Calculated properties

1. InPd2Sb in Pmn2_1, No. 31: DFT-r2SCAN lattice constant a 3.937 Å, lattice constant b 6.134 Å, lattice constant c 6.478 Å, density 9.542 g/cm³, mean distance to the nearest neighbour 2.677 Å
2. NbLiO3 in Cmcm, No. 63: PBE0@PBE calculated smallest direct gap 6.102 eV; vs measured: NbLiO3 (R3c): smallest direct gap 4.3 eV (single crystal, 298 K, direct transition)
3. rocksalt CsCl: PET-OMAD-S (machine-learned potential) (remark: without LO-TO splitting) highest zone-center phonon frequency 96 cm-1; vs measured: CsCl (Pm-3m): highest zone-centre phonon 101 cm⁻¹ (film, far-infrared transmission)
4. Al5AuW2 in P4/mmm, No. 123, +1.5% (001) biaxial strain, out-of-plane dimension fixed: DFT-PBE mean distance to the nearest neighbour 2.795 Å, shortest distance from Au to its first shell of neighbours 2.795 Å, longest distance from Au to its first shell of neighbours 2.833 Å
5. Tl4C2TeSe in R3m: r2SCAN+D3(BJ) formation energy 0.79 eV/atom
6. NaTi2CAs in P4mm, -2.4% uniaxial strain along [100]: DFT-PBEsol volume 18.9 Å³/atom
7. Zn3Au3As2 in Pmm2, No. 25: rSCAN density of states within about 0.2 eV of the Fermi level 0.302 states/eV per atom
8. Al2GaBN4 in Pm, No. 6: DFT-r2SCAN hole mass (harmonic mean over directions) 0.678 m_e
9. Co2PSb in P-6m2, No. 187: DFT-PBEsol formation energy -0.31 eV/atom
10. Ni3Ir7Pr4C4 in R-3m, No. 166: DFT-PBE lattice constant a 5.484 Å, lattice constant c 30.95 Å
11. ZrNCl, sheet, +0.75% uniaxial strain in its plane, at right angles to a shortest lattice vector: SevenNet-0 (machine-learned potential) lowest optical phonon at the zone centre (negative if imaginary) 99.45 cm⁻¹
12. VLiK2S4 in Fddd, No. 70, biaxially strained by +2% in the (001) plane: PET-MAD-S 1.6 (machine-learned potential) volume 26.4 Å³/atom
13. HgZnS2 in P3m1: PBE+D3(BJ) formation energy -0.53 eV/atom
14. KLaZr2O6 in Amm2: SevenNet-l3i5 (machine-learned potential) (remark: without LO-TO splitting) highest zone-center phonon frequency 723 cm-1
15. hexagonal close-packed Tm, uniaxial [11-20] strain of -1%: DFT-PBE calculated band gap 0.00 eV; vs measured: unstrained Tm (P63/mmc): band gap 0 eV (a metal, no gap)
16. Zn2HgSeTe2 in I-4m2, No. 119: PET-OMat-S (machine-learned potential) shear modulus (Hill average) 19.76 GPa, Young's modulus (Hill average) 51.25 GPa, elastic constant C11 73.82 GPa, elastic constant C12 19.23 GPa, elastic constant C13 33.14 GPa, elastic constant C33 59.61 GPa
17. Sn2GeC5 in P3m1, No. 156: DFT-PBEsol formation energy 1.19 eV/atom
18. CsCl-type CuTi: DFT-PBEsol volume 14.1 Å³/atom; vs measured: CuTi (P4/mmm): volume 14.08 Å³/atom (diffraction)
19. Zn5Se3Te2 in Imm2, +2% uniaxial strain along [001], other dimensions held: DFT-r2SCAN mean electron effective mass 0.11 m_e
20. In2ZnSe4 in Aem2, No. 39, biaxially strained by -1.2% in the (001) plane: DFT-PBEsol volume 26.2 Å³/atom; vs measured: unstrained In2ZnSe4 (I-4): volume 26.60 Å³/atom (diffraction)
21. zincblende WC: PET-OMAD-S (machine-learned potential) (remark: without LO-TO splitting) highest zone-center phonon frequency 602 cm-1
22. In2PSb in P-4m2, No. 115: PBE+D3 (remark: without LO-TO splitting) highest zone-center phonon frequency 287 cm-1
23. LuCr2Fe10 in Immm: DFT-PBE formation energy -0.01 eV/atom
24. In3Cd2RhCe in P-4m2, No. 115: DFT (LDA) net magnetic moment 0.10 μB/atom